gold (Au) (P = 4.5 GPa) was studied in PET-OMAD-S (machine-learned potential), where its volume equals 16.5 Å³ per atom. As measured, Au (Fm-3m) at ambient pressure has a volume of 16.88 Å³/atom (293 K, diffraction).